Calculated properties

r2SCAN meta-GGA gives Ni4Al in I4/m a modulus of rigidity of 86 GPa and a Young modulus of 226 GPa.
r2SCAN meta-GGA gives C6H12PN3 in R3m an E_f of 0.0 eV per atom.
r2SCAN meta-GGA predicts that tetragonal Ce3Ta2N6 in I4/mmm (remark: the magnetic order is undecided) has a largest atomic magnetic moment of 0.91 μ_B, a μ0M of 0.22 T, an absolute DOS spin polarization at EF of 59 % and an energy advantage of parallel spin alignment over the best alternative arrangement of 1 meV per magnetic atom.
revTPSS predicts that face-centered cubic gold has a magnetic moment per atom of 0.0 Bohr magnetons per atom.
r2SCAN+U gives monoclinic CuCdF4 in P2_1/c a modulus of rigidity of 23 GPa and a Young modulus of 60 GPa.
r2SCAN meta-GGA predicts that a (101) slab of tetragonal In4GeSb2Te in I-42m has a surface energy of 0.5 J/m².
HSE06 hybrid DFT predicts that β-vanadium pentoxide has a calculated band gap Eg of 2.9 eV. When V2O5 (orthorhombic layered (Pmmn)) is measured, the optical gap is 2.3 eV (single crystal, 300 K, transmission EELS).
r2SCAN meta-GGA predicts that a (021) slab of orthorhombic CaRh5As3 in Cmcm has a work function Φ of 4.1 eV.
r2SCAN meta-GGA predicts that tetragonal SrIr2Si2 in I4/mmm (nonmagnetic calculation) has a calculated band gap Eg of 0.0 eV.
r2SCAN meta-GGA gives tetragonal Ba3Y2O6 in I4/mmm a modulus of rigidity of 37 GPa and a Young modulus of 99 GPa.
r2SCAN meta-GGA predicts that orthorhombic Li4ZnN2 in Immm has a magnetic moment per atom of 0.0 Bohr magnetons per atom.
r2SCAN meta-GGA predicts that tetragonal CoNi6Al in P4/mmm has an E_f of -0.2 eV per atom.
r2SCANh gives Zn3MoN4 in Pmn21 a magnetic moment per atom of 0.0 Bohr magnetons per atom.
HSE06 hybrid DFT predicts that monoclinic FeTaTe3 in P2_1/m has a calculated direct band gap of 0.47 eV.
r2SCAN meta-GGA predicts that double perovskite Ca2ScSbO6 has an E_f of -3.0 eV per atom.
OFR2 gives cubic CrFe3 in Pm-3m an E_f of 0.1 eV per atom.
r2SCAN meta-GGA predicts that tetragonal Ti5Fe3 in P4/mmm has a volume of 14 A^3/atom.
a learned potential, quasi-harmonic to first order, on a structure that the potential relaxed and DFT didn't predicts that Ga2Te5 in I4/m has an orientationally averaged coefficient of linear thermal expansion α at room temperature from a machine-learned interatomic potential of 12.4 ×10⁻⁶ K⁻¹, a MLIP-predicted mean CLTE, 300 K to 1000 K of 12.6 ×10⁻⁶ K⁻¹, an average Grüneisen parameter at room temperature from a machine-learning potential of 0.72, a MLIP-predicted isochoric thermal pressure coefficient at room temperature of 0.94 MPa/K, a lattice thermal expansion coefficient (1/a)(da/dT) at room temperature with an ML potential of 13.2 ×10⁻⁶ K⁻¹ and a b-axis CTE at room temperature (ML potential) of 13.2 ×10⁻⁶ K⁻¹.
r2SCAN meta-GGA gives stannite-type Cu2ZnSiTe4 an E_f of -0.2 eV per atom.
r2SCAN+U gives orthorhombic gadolinium chromite in Pnma a ρ_calc of 7.63 g/cc and a decomposition energy (negative if stable) of -76 meV per atom. Measurements on GdCrO3 (Pnma) find a density of 7.662 g/cm³ (perovskite, from unit-cell volume).
DFT (PBEsol) predicts that a (112) slab of tetragonal CoGa4Al in I4/mcm (nonmagnetic calculation) has a surface energy of 1.2 J/m².
HSE06 hybrid DFT gives Sr10MnRu4O20 in I4/mmm a calculated band gap Eg of 0.0 eV.
r2SCAN meta-GGA gives tetragonal LaNi2GaGe in P4/nmm (nonmagnetic calculation) a volume of 17 A^3/atom.
r2SCAN+rVV10 gives a (110) slab of tetragonal CdSiSb2 in I-42d a valence band maximum below the vacuum level of 4.9 eV.
r2SCANh predicts that monoclinic InAsTe3 in P2_1/m has a magnetic moment per atom of 0.0 Bohr magnetons per atom.
r2SCAN meta-GGA predicts that orthorhombic TaAlB in Cmcm has an E_f of -0.6 eV per atom.
r2SCAN meta-GGA predicts that orthorhombic Sc5AsSe4 in Immm has a volume of 20 A^3/atom.
r2SCAN+rVV10 predicts that a (011) slab of orthorhombic Ba2InSbS5 in Pnma has a surface energy of 0.3 J/m².
r2SCAN meta-GGA predicts that a (011) slab of triclinic Ti2Ta3W in P-1 has a work function Φ of 3.5 eV.
r2SCAN+rVV10 predicts that In4As3P in P-43m has a magnetic moment per atom of 0.0 Bohr magnetons per atom.
r2SCAN meta-GGA gives a (201) slab of orthorhombic HfCoSi in Pnma a work function Φ of 4.0 eV.
r2SCAN meta-GGA predicts that a (13-1) slab of monoclinic Cu2SnSe2S in Cc has a surface energy of 0.3 J/m².